Crystal & Symmetry & Case & Theory & Remark & Volume [A^3/atom] & measured \\
\hline
Fe2Pd7 & Fmmm & - & r2SCAN & - & 14.5 & - \\
C2 Ge1 Pb5 & P3m1, No. 156 & - & r2SCAN & - & 26.1 & - \\
F6 Fe1 Ta1 & Fm$\bar{3}$m, No. 225 & - & PBEsol & - & 16.2 & - \\
Cr1 Ni1 P1 & P$\bar{6}$2m, No. 189 & - & HSE06 & - & 12.1 & - \\
In2AlGaN3P & Cm & - & r2SCAN & - & 15.3 & - \\
As1 Ga6 P2 Sb3 & P3m1, No. 156 & ε_[0001] = +1.2%, uniaxial & PET-MAD-S 1.6 (machine-learned potential) & - & 25.0 & - \\
Ag1 Ca2 Ir2 & Immm, No. 71 & - & SCAN+rVV10 & - & 20.8 & - \\
As1 In4 N1 Sb2 & Pm, No. 6 & - & HSE06 & - & 27.3 & - \\
Fe1 Nb2 V3 & R$\bar{3}$m, No. 166 & -1.5% equibiaxial strain in (0001) & HSE06 & - & 14.1 & - \\
CoP2O6 & P-31m & - & PET-OMat-S (machine-learned potential) & not the ground state & 9.0 & CoP2O6 (C2/c): volume 11.84 Å³/atom (diffraction) \\
As3 Ga2 In2 P1 & P3m1, No. 156 & pressurized to 4 GPa & r2SCAN & - & 23.6 & - \\
In1 Si1 Zr6 & Pm$\bar{3}$, No. 200 & - & rev-vdW-DF2 & - & 21.0 & - \\